2H-silver aluminate, copper replacing silver (CuAg), 1 in 8
functional: evGW0@PBEsol
calculated max. energy gap near EF: 2.574 eV
calculated HOMO-LUMO gap: 2.574 eV
experiment: undoped AgAlO2 (orthorhombic β, Pna21): band gap = 2.95 eV

Ba4Nb2O9 (P63/m), tantalum replacing niobium (TaNb), 1 in 4
functional: N12-SX
calculated max. energy gap near EF: 5.349 eV
calculated HOMO-LUMO gap: 5.349 eV

MgZrN2 (Pnma), Al substituting for Mg, 1 in 8
functional: SCAN+rVV10
calculated max. energy gap near EF: 1.595 eV
calculated HOMO-LUMO gap: 0.000 eV

Mg2Cd4ZnSe7 (R3m), neutral vacant cadmium site (VCd) (site 2 of 4), 42-atom cell
functional: DFT-r2SCAN
calculated max. energy gap near EF: 1.383 eV
calculated HOMO-LUMO gap: 0.000 eV

RbMnI3 (P-1), tellurium replacing iodine (TeI) (4-fold site), 1 in 18
functional: evGW0@r²SCAN
remark: doubtful
calculated max. energy gap near EF: 2.761 eV

Cd3Hg2ZnTe6 (P1)
functional: DFT-r2SCAN
calculated max. energy gap near EF: 0.673 eV
calculated HOMO-LUMO gap: 0.673 eV

B5N3PAs (Imm2), neutral phosphorus on the arsenic site (PAs), 50-atom cell
functional: DFT-PBEsol
calculated max. energy gap near EF: 0.339 eV
calculated HOMO-LUMO gap: 0.339 eV

MgTiNi2Sb2 (I-42d)
functional: MGGAC
calculated max. energy gap near EF: 0.353 eV
calculated HOMO-LUMO gap: 0.353 eV
experiment: MgTiNi2Sb2 (alloy, F-43m): band gap = 0.22 eV (thermal activation of electrical conductivity)

Sr3Mg2Cu2As4 (P-3m1), calcium replacing magnesium (CaMg), 1 in 8
functional: DFT-HSE06
calculated max. energy gap near EF: 1.079 eV
calculated HOMO-LUMO gap: 1.079 eV

Mg2SiTe4 (I-42m), bismuth replacing silicon (BiSi), 1 in 8
functional: HISS
calculated max. energy gap near EF: 1.333 eV
calculated HOMO-LUMO gap: 0.720 eV
net spin magnetisation per cell: 1 Bohr magnetons
largest local magnetic moment (spin contribution): 0.151 Bohr magnetons

Hf2TiSe6, nanosheet
functional: HSE12s
calculated max. energy gap near EF: 1.004 eV
calculated HOMO-LUMO gap: 1.004 eV

CsTlBr2 (R-3m), neutral vacant cesium site (VCs), 28-atom cell
functional: TM
calculated max. energy gap near EF: 3.113 eV
calculated HOMO-LUMO gap: 0.000 eV

sphalerite zinc telluride, hafnium replacing zinc (HfZn), 25% Hf
functional: DD-r²SCANH
remark: doubtful: the k-mesh, or the interpolation on it, may be too coarse
calculated max. energy gap near EF: 1.960 eV
net spin magnetisation per cell: 0.250 Bohr magnetons
largest local magnetic moment (spin contribution): 0.025 Bohr magnetons
experiment: undoped ZnTe (F-43m): band gap = 2.3 eV (bulk)

tetradymite-type Sb2SeTe2, gold replacing antimony (AuSb), 1 in 14
functional: HSEsol
calculated max. energy gap near EF: 0.396 eV
experiment: undoped Sb2SeTe2 (R-3m): band gap = 0.34 eV (296 K, optical transmission)

Cs3Rb2AuBi2 (R-3m), neutral vacant cesium site (VCs) (next to 6 Bi, 2 Cs and 6 Rb), 32-atom cell
functional: DFT-r2SCAN
calculated max. energy gap near EF: 0.807 eV
calculated HOMO-LUMO gap: 0.000 eV

hexagonal perovskite barium nickelate, scandium replacing barium (ScBa), 1 in 6
functional: DFT-HSE06
calculated max. energy gap near EF: 3.013 eV
calculated HOMO-LUMO gap: 3.013 eV
net spin magnetisation per cell: 1 Bohr magnetons
largest local magnetic moment (spin contribution): 0.888 Bohr magnetons